Hf3Nb5C2N6 (#38) ((001) biaxial strain, ε = +2%) was studied in PBE (remark: doubtful), where its E(ε) − E(0) equals 14.23 meV atom⁻¹.
Within PBEsol, LaB3C3 (R3m) is found to have a density of states within about 0.2 eV of the Fermi energy of 0.219 states/eV per atom.
Within optB88-vdW, ZrSiC2 (#186) is found to have a hole effective mass (harmonic mean over directions) of 0.730 m_e.
Within HSEsol, Zr4S7Se (#160) is found to have a theoretical electronic band gap of 1.04 eV.
Within MACE-MPA-0 (machine-learned potential), δ-HfN is found to have a B_0 of 283 GPa. When it is measured, the bulk modulus is 306 GPa (rock salt, from single-crystal elastic constants).
SnPI (#8) (+3.38% shear, axes [010] and [001]) was studied in HSE06@PBE (remark: doubtful: the k-points may have missed a band edge, or a crossing of bands), where its theoretical electronic band gap equals 0.97 eV.
Within r2SCAN, rock-salt LaSe (Fm-3m) is found to have a density of states within about 0.2 eV of the Fermi energy of 0.600 states/eV per atom, an average band velocity magnitude at E_F of 6.901 10⁵ m/s, a modulus of rigidity (Hill average) of 34.28 GPa, a VRH Young's modulus of 88.95 GPa, a second-order elastic constant C11 of 178.6 GPa and a second-order elastic constant C12 of 20.59 GPa.
Within vdW-DF2, HfTi3Se8 (#65) is found to have a maximum spin magnetic moment on a single atom of 0.479 μ_B.
Within LDA, Ge3C (#156) is found to have a second-order elastic constant C13 of 53.63 GPa, a second-order elastic constant C33 of 262.1 GPa, a second-order elastic constant C44 of 59.34 GPa, a Poisson's ratio (Hill) of 0.254, an empirically estimated Vickers hardness of 9.213 GPa and a longitudinal sound speed in the polycrystalline material of 5.609 km/s.
Within PBE+D3(BJ), Mo4S6SeTe (Pm) is found to have a unit-cell parameter a of 5.542 angstrom, a b of 3.205 angstrom, a unit cell dimension c of 12.40 angstrom, a density of 5.902 g/cm3, a mean nearest-neighbor separation of 2.438 angstrom and a β angle of the conventional unit cell of 90.02 °.
Sc4InN5 (#166) ((0001) biaxial strain, ε = -1.6%) was studied in MACE-MPA-0 (machine-learned potential), where its E(ε) − E(0) equals 8.989 meV atom⁻¹ and its average in-plane normal stress (+ tensile, − compressive) equals -7.823 GPa.
Cd2Zn6S5Se3 (#156) ((11-20) biaxial strain, ε = +1%) was studied in PBE, where its electron effective mass m* equals 0.13 m_e.
SrTiO3 (#74) (constrained to the SrSnO3 lattice) was studied in HSE03, where its theoretical electronic band gap equals 2.76 eV. Experimentally, unstrained SrTiO3 (perovskite, Pm-3m) has a band gap of 3.3 eV.
Within PBEsol+D4, an isolated sheet of GaHO2 is found to have an electron affinity of 2.99 eV.
Within r2SCAN, TaW (#67) ((100) biaxial strain, ε = +0.5%) is found to have a unit-cell parameter a of 3.211 angstrom, a b of 4.643 angstrom, a unit cell dimension c of 9.115 angstrom, a density of 17.83 g/cm3, a mean nearest-neighbor separation of 2.743 angstrom and a distance from tantalum to the closest atom in its first coordination shell of 2.786 angstrom.
Within PBE, SnHfSiO6 (#3) (+2% uniaxial strain parallel to [010]) (remark: doubtful: it includes the strain energy of another functional's geometry) is found to have an E(ε) − E(0) of 0.245 meV atom⁻¹.
SbF3 (#225) was studied in mBJ, where its hole effective mass (harmonic mean over directions) equals 1.022 m_e.
KRbMn2O3 (R-3m) (at 3 GPa) was studied in PBEsol+U, where its density of states within about 0.2 eV of the Fermi energy equals 0.352 states/eV per atom, its electron spin polarization in an energy window around E_F equals 59.54 % and its maximum spin magnetic moment on a single atom equals 4.262 μ_B.
PtAuSn2 (P-3m1) was studied in PBE, where its atomic volume equals 22.2 Å3/atom.
Within PBE+D3(BJ), NbMo3S8 (#187) is found to have an enthalpy of formation of -1.05 eV atom⁻¹.
Within PET-OMAD-S (machine-learned potential), BCT-ZnO ((001) biaxial strain, ε = -0.5%) is found to have an E(ε) − E(0) of 0.256 meV atom⁻¹ and an average in-plane normal stress (+ tensile, − compressive) of -0.666 GPa.
SnWTe4 (P-6m2) was studied in r²SCAN+rVV10, where its density of states within about 0.2 eV of the Fermi energy equals 0.346 states/eV per atom.
Within WC, Mn6RuPd (#187) ((0001) biaxial strain, ε = +0.75%) is found to have a density of states within about 0.2 eV of the Fermi energy of 1.093 states/eV per atom.
Within rev-vdW-DF2, CdP2SnS6 (#148) (R-3 ordering, 100% unlike pairs) is found to have an enthalpy of formation of -0.45 eV atom⁻¹.
Within PBEsol, HfTa3Cr2C6 (#5) (magnetic moments reversed on every other (001) plane) is found to have a density of 11.83 g/cm3 and a mean nearest-neighbor separation of 2.155 angstrom.
PdNi9Al2 (#123) ((001) biaxial strain, ε = -1%) was studied in PBE, where its strain perpendicular to the (001) plane equals 1.245 %.
Within PBEsol, LaH2 (#136) is found to have an atomic volume of 15.9 Å3/atom. Experiment gives LaH2 (Fm-3m) a volume of 15.00 Å³/atom (diffraction).
Within PBE, HfMoN2 (P-3m1) is found to have an average band velocity magnitude at E_F of 3.660 10⁵ m/s.
CoZnOSe (P3m1) was studied in PBEsol, where its net spin moment equals 0.70 μB per atom.
Ge5Sn (#189) was studied in MACE-MPA-0 (machine-learned potential), where its enthalpy of formation equals 0.02 eV atom⁻¹.
η-Hf3N2 (#166) ((0001) biaxial strain, ε = -1%) was studied in PBEsol, where its density of states within about 0.2 eV of the Fermi energy equals 0.352 states/eV per atom, its E(ε) − E(0) equals 3.895 meV atom⁻¹ and its average in-plane normal stress (+ tensile, − compressive) equals -4.584 GPa.
La4Ni3O8 (#139) ((100) biaxial strain, ε = -1%) was studied in MACE-MPA-0 (machine-learned potential), where its E(ε) − E(0) equals 1.205 meV atom⁻¹ and its average in-plane normal stress (+ tensile, − compressive) equals -1.391 GPa.